Calculated properties

compound, symmetry, system, functional, remark, calculated band-gap energy [eV], lab value
monoclinic Hf3Zr5Al4, Cm, -, DFT (PBEsol), -, 0.0, -
orthorhombic InTaO4, Cmmm, sheared by +3% between the [010] and [100] axes, hybrid DFT (HSE06), -, 4.2, -
orthorhombic Sr2Sb2O7, Imma, (001)-plane biaxial strain: -2.4%, hybrid DFT (HSE06), -, 3.6, "unstrained Sr2Sb2O7 (orthorhombic, Imma): band gap = 4.3 eV (powder, UV-vis diffuse reflectance)"
orthorhombic TlCuHfSe3, Cmcm, -, hybrid DFT (HSE06), -, 1.1, -
monoclinic IrRhPt10, C2/m, (001)-plane biaxial strain: +4.5%, HSE12, -, 0.0, -
monoclinic MoW5Ru2C2N2, C2, -, DFT (PBEsol), -, 0.0, -
tetragonal TaNbCo6Al4, I4/mmm, (001)-plane biaxial strain: -2.25%, HSEsol, -, 0.0, -
orthorhombic Mg2ZnCdHf2O8, Imm2, with the lattice vectors of Mg2ZnCdPt2O8, TASK, -, 4.9, -
trigonal PdInSb, P3m1, -, hybrid DFT (HSE06), -, 0.0, -
orthorhombic Mo2CoB2, Immm, (001)-plane biaxial strain: -0.5%, HISS, -, 0.0, -
rhombohedral Pb3Sn2Se4Te, R3m, sheared by +4.5% between the [0001] and [1-100] axes, mBEEF, -, 0.4, -
rhombohedral ScInN2, R-3m, at 15 GPa, DSH, -, 3.4, -
cubic Ni3AgN, Pm-3m, "under biaxial strain of +3% in the (001) plane, other dimensions fixed", hybrid DFT (HSE06), -, 0.0, -
AlB2-type ScB2, -, -, hybrid DFT (HSE06), -, 0.0, "band gap = 0 eV (a metal, no gap)"
La3FeBi, R3m, -, AM05, -, 0.0, -
trigonal GaAl2BAs4, P3m1, -, DFT-LDA, doubtful: the gap is so narrow that the bands may be crossed or inverted, 0.1, -
CsAgZnSe2, I-4m2, -, hybrid DFT (HSE06), -, 1.6, -
orthorhombic Cu2In2B, Immm, -, hybrid DFT (HSE06), -, 0.0, -
orthorhombic ZrVNb2N4, Pmm2, with the lattice vectors of ZrTaNb2N4, WC, -, 0.0, -
zinc-blende CdTe, F-43m, uniaxial [110] strain of +1.6%, hybrid DFT (HSE06), -, 1.4, "unstrained CdTe (F-43m): band gap = 1.51 eV (single crystal, 300 K, optical absorption)"
orthorhombic RuGa2, Fddd, -, revPBE0, -, 1.2, band gap = 0.42 eV
rhombohedral BeZn3SeTe3, R3m, -, hybrid DFT (HSE06), -, 2.0, -
orthorhombic Cs2PdSe2, Immm, -, DFT-LDA, -, 0.8, -
GeSi7, R3, on the lattice of SnSi7, hybrid DFT (HSE06), doubtful, 0.2, -
trigonal RbMoSeO6, P312, with the lattice vectors of RbMoTeO6, PBEsol+U, "doubtful: a missing or small moment may come from starting with too little spin, or none", 0.0, -
stannite Cu2HgSnSe4, -, -, hybrid DFT (HSE06), -, 0.3, "band gap = 0.17 eV (stannite, 300 K, direct)"
trigonal WMoSSe3, P3m1, -, HSE06+D3(BJ), -, 1.1, -
Nb3Mo5, Amm2, -, TM, -, 0.0, -
trigonal GaAl5N6, P3m1, -, hybrid DFT (HSE06), -, 4.1, -
monoclinic Ba2V3O9, P2_1, uniaxial [001] strain of +0.75%, HSEsol, -, 2.7, -
Cu2ZnY2Se5, Cm, on the lattice of Cu2ZnIn2Se5, hybrid DFT (HSE06), -, 1.6, -
HgAt2, Cmc21, -, HSE06+D3(BJ), -, 2.0, -